{"compound": "silver scandium telluride (AgScTe2)", "space_group": "P-4m2", "method": "PBEsol", "mean atomic volume [Å^3/atom]": 33}
{"compound": "In3Zn3AsP2Te3", "space_group": "Cm", "method": "r2SCAN", "mean atomic volume [Å^3/atom]": 28}
{"compound": "half-Heusler RhTiSb", "space_group": "F-43m", "method": "MS2", "mean atomic volume [Å^3/atom]": 19}
{"compound": "Hf2N2O", "space_group": "I4/mmm", "method": "WC", "mean atomic volume [Å^3/atom]": 17}
{"compound": "MAX-phase GaMo2C", "method": "HSE06", "mean atomic volume [Å^3/atom]": 13}
{"compound": "Ta4Mo3Pt intermetallic", "space_group": "Pmmm", "method": "MACE-MPA-0 (machine-learned potential)", "mean atomic volume [Å^3/atom]": 17}
{"compound": "Al2In2N3As", "space_group": "Pmm2", "method": "r2SCAN", "mean atomic volume [Å^3/atom]": 15}
{"compound": "half-Heusler IrTaGe", "system": "(110)-plane biaxial strain: +1%", "method": "PET-MAD-S 1.6 (machine-learned potential)", "mean atomic volume [Å^3/atom]": 18}
{"compound": "Au2Cu intermetallic", "space_group": "I4/mmm", "method": "EAM (force field)", "mean atomic volume [Å^3/atom]": 15}
{"compound": "silver tetraiodozincate", "space_group": "P-42m", "method": "WC", "mean atomic volume [Å^3/atom]": 35}
{"compound": "tantalum ruthenium vanadium nitride (TaRuVN3)", "space_group": "P3", "method": "PBEsol", "mean atomic volume [Å^3/atom]": 10}
{"compound": "cadmium zinc tin selenide (CdZnSnSe4)", "space_group": "I-4", "system": "(001)-plane biaxial strain: -1%", "method": "mBEEF", "mean atomic volume [Å^3/atom]": 28}
{"compound": "SrYAl4 intermetallic", "space_group": "I-4m2", "method": "OFR2", "mean atomic volume [Å^3/atom]": 24}
{"compound": "AgInTe2O8", "space_group": "C2/m", "method": "r²SCAN50", "mean atomic volume [Å^3/atom]": 16}
{"compound": "WPd4 intermetallic", "space_group": "I4/m", "method": "MACE-MPA-0 (machine-learned potential)", "mean atomic volume [Å^3/atom]": 15}
{"compound": "Al2PBi", "space_group": "Pmc2_1", "method": "PBEsol", "mean atomic volume [Å^3/atom]": 25}
{"compound": "thallium(I) nitrate", "space_group": "R3m", "method": "vdW-DF-cx", "remark": "doubtful: it relaxed to a cell whose proportions differ from the given one's by over 8%", "mean atomic volume [Å^3/atom]": 16, "expt.": "TlNO3 (Pnma): volume = 15.61 Å³/atom (300 K, diffraction)"}
{"compound": "Pb2Ge3Si3", "space_group": "Pm", "method": "HSE06", "mean atomic volume [Å^3/atom]": 25}
{"compound": "rubidium lead zinc fluoride (Rb2PbZnF6)", "space_group": "Fm-3m", "system": "7.5 GPa", "method": "BLYP", "mean atomic volume [Å^3/atom]": 17}
{"compound": "gallium aluminum nitride (Ga3AlN4)", "space_group": "P-43m", "system": "(001)-plane biaxial strain: +2.4%", "method": "GFN1-xTB (tight binding)", "mean atomic volume [Å^3/atom]": 13}
{"compound": "calcium gold oxide (CaAu2O4)", "space_group": "I4_1/a", "method": "HISS+SOC", "mean atomic volume [Å^3/atom]": 13, "expt.": "volume = 12.86 Å³/atom (diffraction)"}
{"compound": "CaPd2Zn2 intermetallic", "space_group": "I4/mmm", "method": "PBEsol", "mean atomic volume [Å^3/atom]": 18}
{"compound": "Ti5InAl4", "space_group": "P4/mmm", "method": "PBEsol", "mean atomic volume [Å^3/atom]": 16}
{"compound": "Pt5S3Se5Te2", "space_group": "P3m1", "system": "-2% biaxial strain in the (0001) plane", "method": "r²SCAN+D3(BJ)", "mean atomic volume [Å^3/atom]": 21}